Computed values

Task: estimate the PBEsol result for wurtzite AlAs (P6₃mc) (remark: doubtful).
Answer: cell volume per atom 22.9 Å³/atom
Measurements on AlAs (F-43m) find a volume of 22.67 Å³/atom (diffraction).

Q: What does r2SCAN give for Ti₃VO₈ (C222)?
A: The cell volume per atom is 11.3 Å³/atom.

Q: What does PBE give for AuBi₂ (Fm-3m)?
A: The cell volume per atom is 29.6 Å³/atom.

Q: What does PET-OMat-S (machine-learned potential) give for FeCoPtNi (Pmmm) (uniaxial strain ∥ [001]: +1.6%)?
A: The cell volume per atom is 12.5 Å³/atom.

Task: estimate the RPBE result for BaSrTi₂O₆ (P4mm) (uniaxial strain ∥ [100]: -1.2%).
Answer: cell volume per atom 13.3 Å³/atom

Task: estimate the PBE result for Na₁₂In₂CuAgO₈ (Amm2).
Answer: cell volume per atom 18.6 Å³/atom

Task: estimate the PBE result for ordered In₀.₇₅Ga₀.₂₅P (P-43m) ((111) plane strained biaxially by -2.4%).
Answer: cell volume per atom 24.1 Å³/atom

Q: What does rigid-ion Morse (force field) give for rhombohedral BaTiO₃ (remark: doubtful)?
A: The cell volume per atom is 12.8 Å³/atom.
As measured, BaTiO3 (R3m) has a volume of 12.83 Å³/atom (diffraction).

Q: What does PBE give for PbRhAs₂ (R3m) (at 4 GPa) (remark: doubtful: it relaxed to a cell whose proportions differ from the given one's by over 8%)?
A: The cell volume per atom is 25.6 Å³/atom.

Task: estimate the PBE result for CaMnO₂ (I4₁/amd).
Answer: cell volume per atom 12.4 Å³/atom

Q: What does PBE give for DyNi₆Ga₆ (P6/mmm)?
A: The cell volume per atom is 13.9 Å³/atom.

Q: What does PBE give for BaPbAsI (Pmm2)?
A: The cell volume per atom is 51.5 Å³/atom.

Q: What does PBEsol give for TiNb₂TaO₈ (Pm) ((010) plane strained biaxially by -1.6%)?
A: The cell volume per atom is 11.2 Å³/atom.

Task: estimate the r2SCAN result for C15 Au₂Bi.
Answer: cell volume per atom 21.6 Å³/atom
In experiments on it, the volume is 20.87 Å³/atom (diffraction).

Task: estimate the PET-OMat-S (machine-learned potential) result for Rb₂Cr₂O₇ (C2/c).
Answer: cell volume per atom 19.4 Å³/atom
As measured, Rb2Cr2O7 (C2/c) has a volume of 17.69 Å³/atom (diffraction).

Q: What does r2SCAN give for CoNi₄Si₁₀ (R-3m)?
A: The cell volume per atom is 12.8 Å³/atom.